Calculated properties

CoNiCu (P3m1)
functional: EAM (force field)
Hill shear modulus: 70.31 GPa
Hill-averaged Young's modulus: 183.2 GPa
relative total energy (P4/nmm phase taken as zero): 5.21 meV/atom
Voigt-Reuss-Hill Poisson ratio ν_VRH: 0.302
longitudinal sound velocity v_l (polycrystalline): 5.280 km/s
transverse sound velocity v_t of the polycrystalline aggregate: 2.810 km/s

Ti₃V₃MoNi (R-3)
functional: MACE-MPA-0 (machine-learned potential)
Hill shear modulus: 32.04 GPa
Hill-averaged Young's modulus: 88.24 GPa
elastic stiffness c11: 169.4 GPa
elastic stiffness c12: 104.0 GPa
elastic stiffness c13: 93.75 GPa
elastic stiffness c33: 156.6 GPa

Nb₂CrMo (P4/mmm)
functional: MACE-MPA-0 (machine-learned potential)
Hill shear modulus: 73.30 GPa
Hill-averaged Young's modulus: 199.8 GPa
elastic stiffness c11: 341.9 GPa
elastic stiffness c12: 244.7 GPa
elastic stiffness c13: 143.6 GPa
elastic stiffness c33: 436.6 GPa

CdSc₂O₄ (Fd-3m), P = 4 GPa
functional: r2SCAN
Hill shear modulus: 56.55 GPa
Hill-averaged Young's modulus: 153.0 GPa
elastic stiffness c11: 219.7 GPa
elastic stiffness c12: 149.3 GPa
elastic stiffness c44: 77.74 GPa

HfSe₂ (hafnium diselenide) (Pnma)
functional: optPBE-vdW
Hill shear modulus: 23.73 GPa
Hill-averaged Young's modulus: 64.62 GPa
Voigt-Reuss-Hill Poisson ratio ν_VRH: 0.361
longitudinal sound velocity v_l (polycrystalline): 3.536 km/s
transverse sound velocity v_t of the polycrystalline aggregate: 1.648 km/s

CoNiAs (F-43m)
functional: MACE-MPA-0 (machine-learned potential)
Hill shear modulus: 54.59 GPa
Hill-averaged Young's modulus: 148.8 GPa
relative total energy (P-62m phase taken as zero): -17.19 meV/atom
Voigt-Reuss-Hill Poisson ratio ν_VRH: 0.363
longitudinal sound velocity v_l (polycrystalline): 5.624 km/s
transverse sound velocity v_t of the polycrystalline aggregate: 2.610 km/s

RbCoO₆I (P312)
functional: MACE-MPA-0 (machine-learned potential)
Hill shear modulus: 20.86 GPa
Hill-averaged Young's modulus: 53.41 GPa
elastic stiffness c11: 136.5 GPa
elastic stiffness c12: 55.76 GPa
elastic stiffness c13: 17.43 GPa
elastic stiffness c33: 28.63 GPa

ZnAlSbSe (R3m)
functional: PET-OMat-S (machine-learned potential)
Hill shear modulus: 26.09 GPa
Hill-averaged Young's modulus: 66.37 GPa
elastic stiffness c11: 84.16 GPa
elastic stiffness c12: 30.45 GPa
elastic stiffness c13: 26.72 GPa
elastic stiffness c33: 101.3 GPa

Pd₄CuIn (C2/m)
functional: PET-OMAD-S (machine-learned potential)
Hill shear modulus: 47.20 GPa
Hill-averaged Young's modulus: 129.4 GPa
Voigt-Reuss-Hill Poisson ratio ν_VRH: 0.370
longitudinal sound velocity v_l (polycrystalline): 4.511 km/s
transverse sound velocity v_t of the polycrystalline aggregate: 2.046 km/s
θ_D from elastic constants: 279.5 K

TlNa₄Cl₅ (Immm)
functional: vdW-DF-cx
Hill shear modulus: 12.35 GPa
Hill-averaged Young's modulus: 31.58 GPa
Voigt-Reuss-Hill Poisson ratio ν_VRH: 0.278
longitudinal sound velocity v_l (polycrystalline): 3.589 km/s
transverse sound velocity v_t of the polycrystalline aggregate: 1.990 km/s

MgNb₂S₄ (Imm2), P = 4 GPa
functional: SG4
Hill shear modulus: 33.84 GPa
Hill-averaged Young's modulus: 92.29 GPa
Voigt-Reuss-Hill Poisson ratio ν_VRH: 0.364
longitudinal sound velocity v_l (polycrystalline): 5.819 km/s
transverse sound velocity v_t of the polycrystalline aggregate: 2.694 km/s

ordered CdS₀.₇₅Te₀.₁₂₅Se₀.₁₂₅ (Pm)
functional: Stillinger-Weber (force field)
Hill shear modulus: 36.35 GPa
Hill-averaged Young's modulus: 90.05 GPa
Voigt-Reuss-Hill Poisson ratio ν_VRH: 0.239
longitudinal sound velocity v_l (polycrystalline): 4.539 km/s
transverse sound velocity v_t of the polycrystalline aggregate: 2.659 km/s
θ_D from elastic constants: 295.5 K

TiRhCoPb (F-43m)
functional: SevenNet-0 (machine-learned potential)
remark: not the ground state
Hill shear modulus: 8.44 GPa
Hill-averaged Young's modulus: 24.89 GPa
elastic stiffness c11: 163.4 GPa
elastic stiffness c12: 157.7 GPa
elastic stiffness c44: 16.71 GPa
Voigt-Reuss-Hill Poisson ratio ν_VRH: 0.474

RbCl (Fm-3m), on the lattice of KCl
functional: PBEsol
Hill shear modulus: 9.95 GPa
Hill-averaged Young's modulus: 27.09 GPa
elastic stiffness c11: 79.06 GPa
elastic stiffness c12: 9.15 GPa
elastic stiffness c44: 2.71 GPa
expt.: unstrained RbCl (Fm-3m): C11 = 37.2 GPa (single crystal, ultrasonic), C44 = 4.68 GPa; unstrained RbCl (NaCl type, Fm-3m): C12 = 6.153 GPa (single crystal, 298 K); unstrained RbCl (cubic, Fm-3m): Young's modulus = 21 GPa (polycrystal, 293 K); unstrained RbCl (rock salt, Fm-3m): shear modulus = 7.63 GPa (295 K, Hill average from single-crystal stiffnesses, ultrasonic pulse)

Ba₂LuO₃F (P4/nmm)
functional: SevenNet-l3i5 (machine-learned potential)
Hill shear modulus: 37.67 GPa
Hill-averaged Young's modulus: 97.14 GPa
elastic stiffness c11: 137.8 GPa
elastic stiffness c12: 50.19 GPa
elastic stiffness c13: 50.16 GPa
elastic stiffness c33: 117.2 GPa

ordered ZnS₀.₈Te₀.₂ (I-4)
functional: SevenNet-0 (machine-learned potential)
Hill shear modulus: 21.93 GPa
Hill-averaged Young's modulus: 58.75 GPa
elastic stiffness c11: 85.39 GPa
elastic stiffness c12: 45.93 GPa
elastic stiffness c13: 51.89 GPa
elastic stiffness c33: 78.94 GPa

MnRuSi2 (P21)
functional: MACE-MPA-0 (machine-learned potential)
Hill shear modulus: 122.3 GPa
Hill-averaged Young's modulus: 302.0 GPa
Voigt-Reuss-Hill Poisson ratio ν_VRH: 0.234
longitudinal sound velocity v_l (polycrystalline): 7.076 km/s
transverse sound velocity v_t of the polycrystalline aggregate: 4.169 km/s
θ_D from elastic constants: 592.5 K

Rh₃Ni₂Cu (P3m1)
functional: PET-OMat-S (machine-learned potential)
Hill shear modulus: 83.84 GPa
Hill-averaged Young's modulus: 220.9 GPa
elastic stiffness c11: 342.3 GPa
elastic stiffness c12: 147.1 GPa
elastic stiffness c13: 128.3 GPa
elastic stiffness c33: 327.7 GPa

Rh₄NiSi₂ (R-3m)
functional: MACE-MPA-0 (machine-learned potential)
Hill shear modulus: 80.23 GPa
Hill-averaged Young's modulus: 214.7 GPa
elastic stiffness c11: 324.5 GPa
elastic stiffness c12: 195.6 GPa
elastic stiffness c13: 160.0 GPa
elastic stiffness c33: 313.8 GPa

Mn₅NiCu₄ (P3m1)
functional: SevenNet-0 (machine-learned potential)
remark: not the ground state
Hill shear modulus: 51.12 GPa
Hill-averaged Young's modulus: 139.0 GPa
elastic stiffness c11: 223.2 GPa
elastic stiffness c12: 152.6 GPa
elastic stiffness c13: 105.7 GPa
elastic stiffness c33: 311.3 GPa

Se2F (C2/m)
functional: SevenNet-l3i5+D3(BJ) (machine-learned potential)
Hill shear modulus: 8.03 GPa
Hill-averaged Young's modulus: 22.26 GPa
Voigt-Reuss-Hill Poisson ratio ν_VRH: 0.387

ordered Cd₀.₇₅Zn₀.₂₅S₀.₂₅Se₀.₇₅ (P3m1)
functional: Stillinger-Weber (force field)
Hill shear modulus: 33.73 GPa
Hill-averaged Young's modulus: 85.54 GPa
elastic stiffness c11: 109.8 GPa
elastic stiffness c12: 41.90 GPa
elastic stiffness c13: 34.65 GPa
elastic stiffness c33: 111.7 GPa

La₂WO₆ (C2/m)
functional: PET-OMat-S (machine-learned potential)
Hill shear modulus: 46.34 GPa
Hill-averaged Young's modulus: 121.7 GPa
Voigt-Reuss-Hill Poisson ratio ν_VRH: 0.313
longitudinal sound velocity v_l (polycrystalline): 4.990 km/s
transverse sound velocity v_t of the polycrystalline aggregate: 2.603 km/s
θ_D from elastic constants: 351.2 K

CsLaS2 (P63/mmc)
functional: PBEsol
Hill shear modulus: 21.07 GPa
Hill-averaged Young's modulus: 53.76 GPa
elastic stiffness c11: 71.00 GPa
elastic stiffness c12: 27.34 GPa
elastic stiffness c13: 24.14 GPa

MnPd5P (P4/mmm)
functional: MACE-MPA-0 (machine-learned potential)
Hill shear modulus: 58.01 GPa
Hill-averaged Young's modulus: 154.3 GPa
elastic stiffness c11: 210.0 GPa
elastic stiffness c12: 134.7 GPa
elastic stiffness c13: 108.4 GPa
elastic stiffness c33: 237.5 GPa

SmFe₂C₂ (I4/mmm)
functional: PET-OMat-S (machine-learned potential)
Hill shear modulus: 83.97 GPa
Hill-averaged Young's modulus: 213.8 GPa
elastic stiffness c11: 302.6 GPa
elastic stiffness c12: 67.62 GPa
elastic stiffness c13: 110.8 GPa
elastic stiffness c33: 231.2 GPa

In4NP3 (P3m1)
functional: GFN1-xTB (tight binding)
Hill shear modulus: 22.09 GPa
Hill-averaged Young's modulus: 59.52 GPa
elastic stiffness c11: 98.44 GPa
elastic stiffness c12: 49.46 GPa
elastic stiffness c13: 43.00 GPa
elastic stiffness c33: 118.4 GPa

Ag₄CuAl₅ (P4/mmm)
functional: MACE-MPA-0 (machine-learned potential)
Hill shear modulus: 17.14 GPa
Hill-averaged Young's modulus: 48.17 GPa
elastic stiffness c11: 119.9 GPa
elastic stiffness c12: 68.66 GPa
elastic stiffness c13: 72.48 GPa
elastic stiffness c33: 100.4 GPa

CrCo3 (Pmmm)
functional: MEAM (force field)
Hill shear modulus: 65.99 GPa
Hill-averaged Young's modulus: 178.3 GPa
Voigt-Reuss-Hill Poisson ratio ν_VRH: 0.351
longitudinal sound velocity v_l (polycrystalline): 5.809 km/s
transverse sound velocity v_t of the polycrystalline aggregate: 2.781 km/s
θ_D from elastic constants: 417.0 K

Sr₂Ca₂Sb₂Se (I4/mmm)
functional: MACE-MPA-0 (machine-learned potential)
Hill shear modulus: 17.03 GPa
Hill-averaged Young's modulus: 43.47 GPa
elastic stiffness c11: 73.74 GPa
elastic stiffness c12: 5.91 GPa
elastic stiffness c13: 12.82 GPa
elastic stiffness c33: 81.30 GPa

Ti₂TaMoCu₂ (P4mm)
functional: EAM (force field)
Hill shear modulus: 51.79 GPa
Hill-averaged Young's modulus: 136.5 GPa
elastic stiffness c11: 161.6 GPa
elastic stiffness c12: 103.0 GPa
elastic stiffness c13: 107.7 GPa
elastic stiffness c33: 161.5 GPa

Sr₂LiAuIn₄ (Amm2)
functional: MACE-MPA-0 (machine-learned potential)
Hill shear modulus: 14.14 GPa
Hill-averaged Young's modulus: 37.16 GPa
Voigt-Reuss-Hill Poisson ratio ν_VRH: 0.314
longitudinal sound velocity v_l (polycrystalline): 2.815 km/s
transverse sound velocity v_t of the polycrystalline aggregate: 1.467 km/s
θ_D from elastic constants: 163.9 K